| Formula | Symmetry | System | experimental value | Functional | Remark | Result |
|---|---|---|---|---|---|---|
| Li7Mg | P-6m2 | - | - | DFT (PBEsol) | - | lattice parameter a 6.090 angstrom; unit-cell parameter c 5.043 angstrom; theoretical density 0.747 g/cm3; average nearest-neighbor distance ⟨dNN⟩ 3.036 angstrom |
| wurtzite indium(III) nitride | - | (11-20)-plane biaxial strain: -1.2% | - | GFN1-xTB (tight binding) | - | minimum optical phonon frequency ω_min at the Γ point (imaginary modes negative) 66.77 cm^-1 |
| AgCu11Al4 | P-4m2 | (001)-plane biaxial strain: +1.5% | - | DFT (PBE) | doubtful | strain energy Es 2.122 meV/atom |
| PbHgSSe | Pmm2 | - | - | PET-MAD-S 1.6 (machine-learned potential) | - | formation energy -0.36 eV per atom |
| wurtzite gallium(III) phosphide | - | [11-20] axis strained uniaxially by +2.4% | unstrained GaP (F-43m): volume 20.24 Å³/atom (diffraction) | CHGNet 0.3.0 (machine-learned potential) | - | mean atomic volume 20.9 Å^3/atom |
| Hf3AuZn2 | P-3m1 | - | - | DFT-LDA | - | average DOS within approximately ±0.2 eV of the Fermi level 0.968 states/eV per atom |
| ordered Ge0.5Si0.5O2 | Cmmm | (001)-plane biaxial strain: +1.6% | - | DFT (PBE) | - | maximum first-shell Ge–neighbour separation r_max 1.998 angstrom; lattice strain Δd/d0 of the (001) planes -0.852 % |
| Cd3SSeTe | Imm2 | - | - | HSE06@PBE | - | calculated band gap Eg 1.27 eV |
| PtNiGe2 | P2_1/m | - | - | SCAN | - | mean atomic volume 14.5 Å^3/atom |
| orthorhombic-I HfO2 | Pbca | - | volume 11.04 Å³/atom (diffraction) | SevenNet-l3i5 (machine-learned potential) | - | mean atomic volume 11.7 Å^3/atom |
| Ag2CoAl | P3m1 | P = 2.5 GPa | - | PET-OMat-S (machine-learned potential) | - | mean atomic volume 15.0 Å^3/atom |
| ordered In0.8Al0.2Sb | Cm | - | - | PET-OMat-S (machine-learned potential) | - | GH 19.08 GPa; VRH-averaged elastic modulus E 49.39 GPa; isotropic Poisson ratio (VRH) 0.294; Vickers hardness predicted by an empirical model 2.881 GPa; aggregate compressional wave velocity VP 3.557 km/s; transverse sound velocity vt of the polycrystalline aggregate 1.921 km/s |